Simulation summary

| Formula | Space group | System | Functional | Result | experimental value |
|---|---|---|---|---|---|
| Ca3La2Ag3CrF18 | P1 | - | r2SCAN | bulk modulus K 69 GPa | - |
| Cd2SnSiP4 | I-4 | - | HSE06 | computed smallest direct gap 1.98 eV; computed fundamental gap including spin–orbit effects 1.97 eV; density ρ 4.41 g/cm³; energy relative to competing phases 4 meV/atom | - |
| Ca₂Mg₂Ga₁₅ intermetallic | R-3m | - | r2SCAN | heat of formation -0.15 eV per atom | - |
| Pt₃CuZn₄ intermetallic | I4/mmm | - | r2SCAN | density ρ 13.68 g/cm³; energy relative to competing phases 6 meV/atom; cohesive energy of the solid 3.86 eV per atom; total density of states (TDOS) at E_F 0.23 per eV per atom | - |
| LiCaBi intermetallic | Pnma | - | G₀W₀@r²SCAN (with r²SCAN's spin-orbit coupling added) | computed smallest direct gap from G0W0 with spin-orbit coupling 1.05 eV; computed energy difference between the lowest direct and fundamental quasiparticle gaps (G₀W₀ including spin–orbit coupling) 0.04 eV | - |
| iron monoxide (FeO) | I-4m2 | - | r²SCAN+U | average volume per atom 12.0 Å³/atom | FeO (R-3m): volume 10.07 Å³/atom (8 K, diffraction) |
| zinc-blende Ge₀.₅Si₀.₅ | F-43m | - | r²SCAN+rVV10 | net spin moment 0.00 Bohr magnetons per atom | - |
| Ga₂GeTe | I-42d | - | r2SCAN | m_h* along the heaviest direction 0.37 m_0; VB1–VB2 splitting at the VBM 0.00 eV; minimum energy spacing between the highest and second-highest valence bands near the band edge 0.00 eV; splitting between the spin-up and spin-down valence band maxima 0.00 eV | - |
| Mg₂InTaO₆ (magnesium indium tantalum oxide) | R3 | - | HSE06 | computed smallest direct gap 5.64 eV; computed fundamental gap including spin–orbit effects 5.49 eV | - |
| Bi₆TeO₁₂ | R-3 | - | r2SCAN | density ρ 8.80 g/cm³; energy relative to competing phases 13 meV/atom; cohesive energy of the solid 3.89 eV per atom | - |
| BiGeTe₃ | R-3 | - | r²SCAN+rVV10 | density ρ 6.48 g/cm³; cohesive energy of the solid 2.99 eV per atom | - |
| calcium zinc oxysulfide (CaZnOS) | P6₃mc | Bi-on-S substitution | the study of a defect (r²SCAN, against HSE06's band edges) | mid-gap defect formation energy in the most favourable chemical-potential limit 2.53 eV | - |